Simulation summary

When Ca2Zn (I4/mmm) is calculated with r2SCAN, the average volume per atom is 30.2 Å³ per atom.
When rhombohedral Sc₄PdAgGa₂ (R3̄m) is calculated with r2SCAN, the average volume per atom is 18.9 Å³ per atom.
We ran r2SCAN on tetragonal BaMg₁₁ (I4₁/amd) and found that its average volume per atom is 26.0 Å³ per atom.
We ran r2SCAN on monoclinic ScZrSe₃ (C2/m) and found that its average volume per atom is 23.8 Å³ per atom.
We ran r2SCAN on monoclinic K₃Ca₂TaO₆ (C2/m) and found that its average volume per atom is 14.9 Å³ per atom.
When tetragonal Co₅GaAl₄ (P4/mmm) is calculated with r2SCAN, the average volume per atom is 11.4 Å³ per atom.
When Fe2Pd8Al (C2/m) is calculated with r2SCAN, the average volume per atom is 14.4 Å³ per atom.
When Ca2InAlF8 (P2/m) is calculated with r2SCAN, the average volume per atom is 14.9 Å³ per atom.
When orthorhombic Cd₂UWO₈ (Cmmm) is calculated with r2SCAN, the average volume per atom is 13.5 Å³ per atom.
When tetragonal RbTlGeI₄ (I4mm) is calculated with r2SCAN+rVV10, the average volume per atom is 42.1 Å³ per atom.
When orthorhombic Na₂LiAgCl₄ (Imma) is calculated with r2SCAN, the average volume per atom is 20.8 Å³ per atom.
When monoclinic Tl₃PuCl₆ (P2₁/c) is calculated with r2SCAN+rVV10, the average volume per atom is 31.3 Å³ per atom.
When triclinic Li₃NiMn₃O₈ (P1̄) is calculated with r2SCAN+U, the average volume per atom is 9.4 Å³ per atom.
Experimentally, C5H8AgBrN2 (C2/m) has a volume of 11.50 Å³/atom (293 K, diffraction). When monoclinic C₅H₈AgBrN₂ (C2/m) is calculated with r2SCAN+rVV10, the average volume per atom is 10.8 Å³ per atom.
We ran r2SCAN on monoclinic Nb₂Pd₃Pt₄ (C2/m) and found that its average volume per atom is 15.4 Å³ per atom.
When monoclinic Pd₂VSe₃ (P2₁/m) is calculated with r2SCAN+rVV10, the average volume per atom is 19.6 Å³ per atom.
We ran r2SCAN on trigonal Rb₃LiCd₂H₈ (P3̄m1) and found that its average volume per atom is 17.7 Å³ per atom.
When tetragonal Sr₂MnRh₄Ge₃ (P4̄m2) is calculated with r2SCAN, the average volume per atom is 18.7 Å³ per atom.
When HgBeS2 (Cm) is calculated with r2SCAN, the average volume per atom is 19.3 Å³ per atom.
When tetragonal Mg₂CoGa₈ (P4/mmm) is calculated with r2SCAN, the average volume per atom is 16.6 Å³ per atom.
We ran r2SCAN on monoclinic Y₃Au₇Si₄ (C2/m) and found that its average volume per atom is 18.6 Å³ per atom.
When tetragonal Hf₃Au₄Sn₄ (I4̄2m) is calculated with r2SCAN, the average volume per atom is 24.0 Å³ per atom.
We ran r2SCAN on tetragonal Sr₂Ni₄SnGe₃ (P4̄m2) and found that its average volume per atom is 18.0 Å³ per atom.
When orthorhombic ZnFeSiO₄ (Cmcm) is calculated with r2SCAN+U, the average volume per atom is 10.7 Å³ per atom.